First-principles data

According to r2SCAN+rVV10 shifted to the HSE06 gap, orthorhombic BaSrHgAs2 [Cmc2_1, no. 36] has a long-wavelength index of refraction of 3.31, an optical dielectric constant of 11.0, a refractive index at 589 nm of 3.82, a long-wavelength birefringence of 0.157, a birefringence at a wavelength of 589 nm of 0.355 and an absorption threshold for vertical transitions at α = 1 μm⁻¹ of 0.94 eV. At the r2SCAN+rVV10 level, orthorhombic RbEuHgSe3 [Cmcm, no. 63] shows a net magnetic moment μ of 0.00 μ_B/atom. According to HSE06, trigonal nickel hydroxide [P-3m1, no. 164] has a highest Ni on-site moment magnitude within atom-centered spheres of 1.73 μ_B. When Ni(OH)2 (P-3m1) is measured, the ordered moment is 2 μB (beta, brucite type, powder, for Ni, neutron diffraction). At the r2SCAN level, rhombohedral Ca2LaPd9 [R-3m, no. 166] shows a bare Drude plasma energy of 2.93 eV, a minimum unscreened plasma energy over polarizations of 2.23 eV, an energy of the lowest plasmon mode of 8.99 eV, a quasi-static Q_LSPR (−ε1/ε2) at 633 nm of 0.23, a solar absorptivity of the opaque material of 40 % and a luminous transmittance T_lum for a 10 nm thin film of 24 %. According to r2SCAN shifted to the HSE06 gap + SOC, trigonal AgScTe2 [P-3m1, no. 164] has a n⊥c (λ = 589 nm) of 4.61 and a refractive index along the c axis at 589 nm of 3.76. At the r2SCAN level, NiAs-type TiSb [P63/mmc] shows a net magnetic moment μ of 0.00 μ_B/atom. According to r2SCAN+rVV10, KYGeS3 [P21/m] has a mean Bader effective charge QB of K of 0.83 e, a mean Bader effective charge QB of Y of 2.01 e, a mean Bader effective charge QB of Ge of 0.74 e and a mean Bader effective charge QB of S of -1.20 e. At the r2SCAN level, cubic TiIrSn [F-43m, no. 216] shows an elastic stiffness C11 of 221 GPa, an elastic stiffness C12 of 126 GPa and an elastic stiffness C44 of 39.1 GPa. At the r2SCAN+U+rVV10 level, Cs3LiCo2Br8 [P-3m1] shows a Cs 5p electron count per atom (filled states) of 6.0, a Cs 5p-band center vs. VBM (occupied states) of -6.67 eV, a Co 3d electron count per atom (filled states) of 7.3, a Co 3d-band center vs. VBM (occupied states) of -3.06 eV, a Br 4p electron count per atom (filled states) of 5.7 and a Br 4p-band center vs. VBM (occupied states) of -1.33 eV. At the r2SCAN level, MgPt6Zn5 [Immm] shows a Pt–Zn nearest-neighbor distance of 2.64 Å and a Mg–Pt nearest-neighbor distance of 2.70 Å. According to r2SCAN, tetragonal SrLa2YFe [P4/mmm, no. 123] has a Fe 3d electron count per atom (filled states) of 6.9 and a barycentre of the filled part of the Fe 3d band referenced to the Fermi energy of -1.69 eV. At the r2SCAN shifted to the HSE06 gap level, monoclinic strontium metaphosphate [P2_1/c, no. 14] shows a long-wavelength index of refraction of 1.58, an optical dielectric constant of 2.49, a refractive index at 589 nm of 1.59, a long-wavelength birefringence of 0.005, a birefringence at a wavelength of 589 nm of 0.005 and a Vd of 83. Experimentally, SrP2O6 (amorphous) has a refractive index of 1.5614 (at 546 nm, metaphosphate glass). According to r2SCAN, Sc6Sb2TeSe3 [C2/m] has a volume of 22.8 Å^3/atom. According to r2SCAN, ScPtSn [P-62c] has a mean Bader effective charge QB of Sc of 1.64 e, a mean Bader effective charge QB of Pt of -1.77 e and a mean Bader effective charge QB of Sn of 0.14 e. According to r2SCAN, Ba2Zn4Sn3Ge [P-4m2] has a Ba 5d projected DOS at the Fermi level (states/eV per Ba atom) of 0.21, a Zn 3d projected DOS at the Fermi level (states/eV per Zn atom) of 0.011, a Sn 5s projected DOS at the Fermi level (states/eV per Sn atom) of 0.027, a Sn 5p projected DOS at the Fermi level (states/eV per Sn atom) of 0.42, a Ge 4s projected DOS at the Fermi level (states/eV per Ge atom) of 0.069 and a Ge 4p projected DOS at the Fermi level (states/eV per Ge atom) of 0.50. At the r2SCAN+U+rVV10 level, triclinic MnC4H4O4·4H2O [P-1, no. 2] shows a Pugh's ratio B/G of 3.37, a longitudinal sound velocity of 5.04 km/s, a transverse speed of sound of 2.32 km/s, an average elastic wave velocity vm of 2.62 km/s, a Debye temperature θD of 387 K and a glass limit of κ_lat of 1.3 W m-1 K-1.